DFT results

[r2SCAN+rVV10] NiCoGeAs (space group Pmn2_1): density = 8.33 g/cc, E_hull (compound itself excluded from the hull) = 24 meV per atom, cohesive energy per atom = 4.49 eV per atom, D(EF) = 0.29 per eV per atom
[r2SCAN meta-GGA] Au2Pt2Ru (space group R-3m): G = 50 GPa, Young's modulus = 138 GPa
[RPBE] IrRhGe2 (space group Pmn2_1), (1 0 1) surface: RPBE adsorption energy of H = -0.35 eV, RPBE adsorption energy of S = -0.76 eV, hydrogen adsorption energy minus sulfur adsorption energy calculated with the RPBE functional = 0.42 eV
[r2SCAN (on a learned potential's structures, which DFT didn't relax again where its forces were small, with any size correction from that potential's own relaxations)] siliceous ferrierite (SiO2) (space group Immm) (remark: here with no correction for the supercell's size): copper interstitial migration energy along the most favorable pathway = 1.19 eV
[r2SCAN+rVV10] AuRbSe3 (space group C2/c): G = 7 GPa, Young's modulus = 19 GPa
[r2SCAN meta-GGA] Sc5Se6S2 (space group R-3m), (01-12) surface (remark: on the Sc3Se4 side of (01−12), with the saddle 0.10 eV below the gas): Ea(H2O(g) dissociative adsorption, r2SCAN) = 0.00 eV
[r2SCAN meta-GGA] Cu2ZrSi2 (space group Cmcm), point defect H(i): H binding energy (one added atom) = -0.34 eV, V(host + one H atom) − V(host) = 2.5 Å3, ΔM_tot of the cell on adding one H atom = 0.00 μ_B
[HSE06 hybrid DFT] Al2MgGeO6 (space group R3): calculated Eg = 6.11 eV
[r2SCAN meta-GGA] Ta10Ge6Si (space group P-31m), point defect He(i): ΔM_tot of the cell on adding one He atom = 0.00 μ_B
[r2SCAN+rVV10] HfTi3O8 (space group C222): calculated Eg = 2.67 eV
[DFT (PBEsol)] RbTh2(AsO4)3 (space group C2/c): G = 40 GPa, Young's modulus = 103 GPa
[r2SCAN meta-GGA] Cr2Sc2C3 (space group C2/m), neutral point defect V(C), C-rich conditions: formation energy = 1.42 eV
[r2SCAN+rVV10] gamma-Si3N4 (space group Fd-3m): energy separation to the next conduction band at the CBM = 0.00 eV, minimum VB1–VB2 splitting over states near the VBM = 0.00 eV, smallest principal effective mass of holes = 0.88 mₑ, hole effective mass in the heaviest direction = 0.88 mₑ, magnitude of the exchange splitting of the valence band edge = 0.00 eV, energy separation to the next band at the valence band maximum = 0.49 eV
[r2SCAN meta-GGA] FeSiN2 (space group Cc): G = 105 GPa, Young's modulus = 270 GPa
[r2SCAN meta-GGA] AlZn2 (space group I4/mmm): density = 5.86 g/cc, D(EF) = 0.32 per eV per atom
[HSE06 hybrid DFT] Ga2Al4O9 (space group C2/c): net magnetic moment μ = 0.00 μB per atom
[DFT (PBEsol)] CuRbSe (space group Pnma): density = 4.67 g/cc, E_hull (compound itself excluded from the hull) = 9 meV per atom
[r2SCAN+rVV10] Ga2MgSe4 (space group Pnnm), (0 1 0) surface: ionization potential (IP) = 6.36 eV
[r2SCAN+rVV10] β-MnS (space group F-43m): bulk modulus = 62 GPa; vs experiment: MnS (alabandite, Fm-3m): bulk modulus = 72 GPa (powder, isothermal, static compression)
[r2SCAN meta-GGA] Ga7MnCuAg7O8S8 (space group P1): bulk modulus = 38 GPa
[r2SCAN meta-GGA] ZrScN2 (space group P4/mmm), (0 0 1) surface: surface energy = 1.56 J/m^2
[r2SCAN meta-GGA] MnSc2Hf2N5 (space group C2/m): bulk modulus = 217 GPa
[r2SCAN meta-GGA] CoHfSi (space group Pnma), (1 0 1) surface: surface energy = 2.18 J/m^2
[r2SCAN meta-GGA] Ga3Ni5Ba (space group P6_3/mmc): atomic volume = 15.6 Å^3/atom
[r2SCAN meta-GGA] InAgP2O7 (space group P2_1/c): atomic volume = 12.9 Å^3/atom; vs experiment: volume = 12.82 Å³/atom (296 K, diffraction)
[r2SCAN meta-GGA] Ga3InO6 (space group Cm): atomic volume = 11.4 Å^3/atom
[HSE06 hybrid DFT] TbS2 (space group P2_1/c): atomic volume = 20.2 Å^3/atom
[r2SCAN+rVV10] AgNdCl4 (space group P-1) (remark: 4f moments left out): net magnetic moment μ = 0.00 μB per atom
[r2SCAN meta-GGA] Ga2YLaCa2O8 (space group Pmc2_1), (1 3 1) surface: surface energy = 1.24 J/m^2
[HSE06 hybrid DFT] InScS2 (space group P6_3/mmc): atomic volume = 22.6 Å^3/atom
[r2SCAN+rVV10] Sr3Rh3Zn (space group Cmcm): net magnetic moment μ = 0.00 μB per atom
[r2SCAN+rVV10] Zn2Ca5Sr2As2Se6 (space group P-3m1): E_hull (compound itself excluded from the hull) = 8 meV per atom